Simulation summary

Crystal	Space group	Case	Method	Remark	Result	observed
CdZn3Se4	I-42m	-	r²SCAN	-	bulk modulus 61 GPa	-
FeCo3Ga4	P4/mmm, No. 123	(103) surface	r²SCAN	-	surface energy 1.6 J/m2	-
BeHgSi2As4	I-4, No. 82	-	HSE06	-	formation energy -0.1 eV/atom	-
SrLa2Te4	I-42d, No. 122	-	r²SCAN	-	density 6.17 g/cm³; energy above competing phases 11 meV/atom; cohesive energy 4.59 eV/atom	-
HoHCl2	P63/mmc, No. 194	-	HSE06	4f levels left out	computed band gap 5.4 eV	-
Sr2GaRuO6	C2/m, No. 12	neutral vacant O site (VO), O-rich conditions	r²SCAN	-	formation energy 3.6 eV	-
Cu2HgSiSe2S2	C2, No. 5	-	r²SCAN	-	formation energy -0.4 eV/atom	-
HfGeTe4	Cmc21, No. 36	-	r²SCAN+D4	-	volume 30 Å³/atom	volume 29.03 Å³/atom (290 K, diffraction)